Calculated properties

At the HSE06 level, Bi₃IrS₆ (R3) shows a theoretical band gap of 1.4 eV.
According to HSE06, chalcopyrite copper aluminum ditelluride has a theoretical band gap of 2.2 eV. Experiment gives it a band gap of 2.06 eV.
According to HSE06, YAuO₂ (R3̄m) has a theoretical band gap of 3.6 eV.
At the HSE06 level, Cd₃MnTe₄ (Pmn2₁) shows a theoretical band gap of 1.9 eV.
At the HSE06 level, PdGeI6 (R-3) shows a theoretical band gap of 0.3 eV.
According to r2SCAN, Li9(CN2)4(N3) (I-4) has a theoretical band gap of 4.0 eV.
According to GW (G0W0@HSE06), CaO₂ (calcium peroxide) (C2/c) (start: HSE06) has a theoretical band gap of 7.0 eV.
At the HSE06+D3 level, LiAuS (Cmcm) shows a theoretical band gap of 2.3 eV.
According to HSE06, Tl₂TeBr₆ (P4/mnc) has a theoretical band gap of 2.7 eV. Experimentally, it has an optical gap of 2.06 eV (optical).
According to GW (G0W0@r2SCAN), Rb₂In₂H₃ (C2/m) (start: r²SCAN) has a theoretical band gap of 1.2 eV.
At the HSE06 level, cubic germanium telluride (Fm3̄m) shows a theoretical band gap of 0.5 eV. Measurements on GeTe (R3m) find an optical gap of 0.8 eV (crystalline, approximate absorption edge, probably Burstein-shifted above the true gap).
At the HSE06 level, Li₄BaP₂ (R3̄m) shows a theoretical band gap of 1.4 eV.
According to HSE06, Cs2AgPdCl5 (P4/mmm) has a theoretical band gap of 1.7 eV.
According to HSEsol, ordered Cs₀.₅Na₀.₅BiO₂ (C2) has a theoretical band gap of 3.0 eV.
According to HSE06, ordered WTe₁.₅S₀.₅ (Pm) has a theoretical band gap of 1.2 eV.
According to HSE06, Cs3IO4 (Imm2) has a theoretical band gap of 3.5 eV.